Simulation summary

[mBJ] Sc2InN3 (P-3m1, No. 164), +0.8% (0001) biaxial strain: computed band gap = 2.02 eV
[GGA-PBEsol] BaSrHfZrO6 (P42/mmc): computed band gap = 3.42 eV
[rev-vdW-DF2] H12CuPbN2O6 (P-1): computed band gap = 0.63 eV
[rev-vdW-DF2] PbCl2 (Cmce, No. 64), lattice parameters set to PbBr2 values: computed band gap = 2.83 eV [experimental value: PbCl2 (Pnma): band gap 4.86 eV (probably a direct gap, at an unstated temperature, from optical spectra, on microcrystals embedded in NaCl)]
[GGA-PBEsol] Ag6InAuS4 (R-3): computed band gap = 0.53 eV
[LAK] ordered Al0.5In0.5CuO2 (P2/m, No. 10), lattice parameters set to ScCu2InO4 values: computed band gap = 0.95 eV
[HSE06@PBE] AlGa2As3 (Imm2, No. 44), +0.8% (001) biaxial strain: computed band gap = 1.49 eV
[HSE06@PBE] Mg2GeBr6, sheet: computed band gap = 4.02 eV
[HSE03] Ti2ThO6 (C2/m, No. 12), +1% strain applied along the [001] axis: computed band gap = 4.42 eV
[rev-vdW-DF2] MnPTe3 (C2/m), -1% biaxial strain in the (001) plane: computed band gap = 0.00 eV
[optB88-vdW] Ga4Sb3P (P-43m): computed band gap = 0.00 eV
[HSEsol] Yb2Ti2O7 (Fd-3m), +3% biaxial strain in the (001) plane (remark: 4f levels left out): computed band gap = 3.76 eV
[HSE06] HgB2TiO6 (R-3, No. 148): computed band gap = 3.78 eV
[GGA-PBEsol] ordered In0.75Ga0.25P0.75As0.25 (Pmm2, No. 25): computed band gap = 0.38 eV
[HSE06@PBE] BiSbTe3, atomically thin sheet: computed band gap = 1.16 eV
[LAK] MnGa2O4 (Fd-3m), +3% uniaxial strain along [110]: computed band gap = 1.86 eV
[r²SCAN] AlPO4 (I-4): computed band gap = 6.50 eV [experimental value: AlPO4 (phase not stated): optical gap 8.1 eV]
[LDA] ZnSnO2 (P4mm): computed band gap = 1.42 eV
[PBE0] ordered CeSn0.5Si0.5O4 (I-4m2, No. 119): computed band gap = 3.67 eV
[LDA+U] Bi2FeScO6 (R3), on the lattice of Bi2FeAlO6: computed band gap = 2.11 eV
[r²SCAN] ordered MoS1.25Se0.75 (P3m1, No. 156): computed band gap = 0.58 eV
[HSE06] InGaS2 (P-6m2), at 1 GPa: computed band gap = 1.92 eV
[r²SCAN] Na2SO4-V: computed band gap = 5.94 eV
[GGA-PBEsol] ordered InSb0.25As0.75 (P-43m, No. 215), under +1.12% shear between [110] and [001]: computed band gap = 0.00 eV